DFT results

formula & symmetry & case & experiment & theory & remark & volume [A^3/atom] \\
\hline
Ca$_{3}$N$_{3}$Nb & Cmcm, #63 & - & - & DFT-r2SCAN & - & 17 \\
CdZn3Se4 & P-4m2 & - & - & DFT-PBEsol & - & 24 \\
CuSiSr & I4$_{1}$md, #109 & - & - & MS0 & - & 22 \\
GeSi$_{6}$Sn & Pm, #6 & - & - & r2SCAN+SOC & - & 22 \\
Sc$_{2}$Te$_{3}$ (scandium(III) telluride) & P$\bar{3}$m1, #164 & - & Sc2Te3 (Fddd): volume = 29.41 Å³/atom (298 K, diffraction) & r2SCAN+rVV10 & - & 31 \\
InSiSr$_{2}$ & Amm2, #38 & - & - & HSEsol & - & 31 \\
Ti4IrZn & P4/mmm & - & - & DFT (LDA) & - & 15 \\
B$_{2}$LaPRh$_{2}$ & I4/mmm, #139 & - & - & MACE-MPA-0 (machine-learned potential) & - & 15 \\
Al3 Cu1 Nb1 Ta1 & R3m, rhombohedral & - & - & PET-MAD-S 1.6 (machine-learned potential) & - & 15 \\
Al$_{3}$InPSb$_{3}$ & R3m, #160 & - & - & DFT-PBEsol & - & 28 \\
Sn2Pb3Si3 & Cmm2 & - & - & DFT-PBEsol & - & 31 \\
Al2CO & P-4m2 & - & - & SevenNet-l3i5 (machine-learned potential) & - & 11 \\
Au$_{3}$Pd & Pmm2, #25 & - & - & SCAN & - & 16 \\
Li$_{7}$O$_{6}$Ta & R3, #146 & - & - & AM05 & - & 9 \\
NH4At & P-43m & - & - & r2SCAN+D4 & - & 14 \\
B$_{6}$MoV$_{2}$ & P6/mmm, #191 & - & - & WC & - & 8 \\
In$_{3}$P$_{2}$Sb & I$\bar{4}$m2, #119 & - & - & DFT-r2SCAN & - & 29 \\
Hf$_{2}$MoN$_{4}$Ti & P2/m, #10 & - & - & DFT-PBEsol & - & 11 \\
Se$_{8}$Sn$_{3}$Zr & P2/m, #10 & - & - & rVV10 & - & 27 \\
1T-platinum disulfide & - & - & volume = 18.26 Å³/atom (diffraction) & DFT (LDA) & doubtful: it relaxed to a cell whose proportions differ from the given one's by over 8% & 17 \\
V$_{3}$W$_{5}$ & Im$\bar{3}$m, #229 & biaxial ε$_{∥}$ = -0.75%, (110) plane & - & DFT-r2SCAN & - & 15 \\
GaNi$_{2}$V & P4/mmm, #123 & - & GaNi2V (Fm-3m): volume = 12.23 Å³/atom (diffraction) & DFT-PBEsol & - & 12 \\
AgCs$_{3}$K$_{2}$Sb$_{2}$ & R$\bar{3}$m, #166 & biaxial ε$_{∥}$ = -3%, (0001) plane & - & r2SCAN+SOC & - & 40 \\
α-Bi$_{2}$O$_{5}$Se & - & biaxial ε$_{∥}$ = +3%, (001) plane & unstrained Bi2O5Se (Aem2): volume = 15.91 Å³/atom (293 K, diffraction) & rVV10 & - & 17 \\